Computed values

ZnRhSi2 (P4/nmm), +1.5% uniaxial strain along [010]; DFT-LDA; calculated energy gap: 0.00 eV
SrGeF (R-3m), shear strain of +4.5% between the [1-100] and [11-20] directions; HSE; calculated energy gap: 1.04 eV
Pb4Cd2TeSSe4 (C2); HSE; calculated energy gap: 0.78 eV
A15 V<sub>3</sub>Au, -2% axial strain in the [110] direction; HSE; calculated energy gap: 0.00 eV; vs observed: unstrained V3Au (A15, Pm-3n): band gap 0 eV (a metal, no gap)
Nb3GeN (Cmcm); GGA-PBEsol; calculated energy gap: 0.00 eV
CsBiSSe (R3m), +1.6% (0001) biaxial strain, out-of-plane dimension fixed; HSE; calculated energy gap: 1.61 eV
cubic antiperovskite Ca<sub>3</sub>GeO (Pm-3m), at p = 3 GPa; HSE; calculated energy gap: 0.46 eV; vs observed: Ca3GeO (Imma) at ambient pressure: band gap 0.8 eV (powder, diffuse reflectance)
Mn<sub>3</sub>Ga (Pmm2); HSE; calculated energy gap: 0.00 eV; vs observed: Mn3Ga (tetragonal DO22, I4/mmm): band gap 0 eV (a metal, no gap)
Sc<sub>3</sub>CoAg<sub>2</sub> (P4/mmm), +0.75% (001) biaxial strain; GGA-PBEsol; calculated energy gap: 0.00 eV
Nb<sub>5</sub>Te<sub>4</sub> (I4/m), -1% (001) biaxial strain; r²SCAN; calculated energy gap: 0.00 eV
MgZn<sub>6</sub>S<sub>7</sub> (R3m); HSE; calculated energy gap: 3.45 eV
Sr<sub>3</sub>MoSe<sub>6</sub> (C2/m); HSE (remark: doubtful: a missing or small moment may come from starting with too little spin, or none); calculated energy gap: 0.00 eV
Na<sub>2</sub>Ba<sub>2</sub>UO<sub>2</sub>S<sub>4</sub> (P-1), +1.2% axial strain in the [001] direction; GGA-PBEsol; calculated energy gap: 1.29 eV
C<sub>5</sub>H<sub>3</sub>At<sub>2</sub>N (Fmm2), in the unit cell of C<sub>5</sub>H<sub>3</sub>I<sub>2</sub>N; DD-PBE0; calculated energy gap: 3.96 eV
Y<sub>4</sub>PdO<sub>7</sub> (C2/m); HSE; calculated energy gap: 2.47 eV
BaSi2 (P4332), +2.4% biaxial strain in the (001) plane; evGW@r2SCAN (remark: doubtful); calculated energy gap: 0.25 eV; vs observed: unstrained BaSi2 (phase not stated): band gap 1.3 eV (approximate value)
YAlO<sub>3</sub> (Pnma), +2% (100) biaxial strain; HSE; calculated energy gap: 7.15 eV
LaPtGe<sub>2</sub>Si (I4mm); HSE; calculated energy gap: 0.00 eV
CrGa<sub>3</sub> (I4/mmm), in the unit cell of CrAl<sub>3</sub>; r²SCAN; calculated energy gap: 0.00 eV
Pd<sub>5</sub>Cu (Cmmm), +1.5% (001) biaxial strain, out-of-plane dimension fixed; r²SCAN; calculated energy gap: 0.00 eV
Mo<sub>2</sub>Al<sub>3</sub> (I4/mmm), at p = 6 GPa; HSE; calculated energy gap: 0.00 eV
PtRhCo<sub>8</sub> (P4/m); MS1; calculated energy gap: 0.00 eV
Ca2AuO2Cl (R-3m), -1% biaxial strain in the (0001) plane; MS0; calculated energy gap: 3.19 eV
SrAsH (R3m); B1WC; calculated energy gap: 1.41 eV
Y<sub>2</sub>FeC<sub>2</sub> (C2/m), collinear AFM, moments changing sign from one (100) plane to the next; TM; calculated energy gap: 0.00 eV
InAlPSb (Pmmm); GGA-PBEsol; calculated energy gap: 0.00 eV
SnPt<sub>2</sub>S<sub>2</sub>Se<sub>4</sub> (Cm); M06-SX; calculated energy gap: 1.47 eV
Cu<sub>2</sub>GeAs<sub>2</sub> (I-42d), in the unit cell of Cu<sub>2</sub>GeP<sub>2</sub>; HSE; calculated energy gap: 0.00 eV
kyanite (Al<sub>2</sub>SiO<sub>5</sub>); evGW0@r2SCAN; calculated energy gap: 9.10 eV; vs observed: band gap 9.4 eV (kyanite, 300 K, normal-incidence specular reflectance)
CH<sub>3</sub>SiNO (Pnma), at p = 4 GPa; r2SCAN+D4; calculated energy gap: 5.84 eV
In<sub>5</sub>AlP<sub>5</sub>Sb (Pmm2), -1% axial strain in the [100] direction; GGA-PBEsol; calculated energy gap: 0.20 eV
TaFe<sub>2</sub>Al (P4/mmm), in the unit cell of VFe<sub>2</sub>Al; HSE; calculated energy gap: 0.00 eV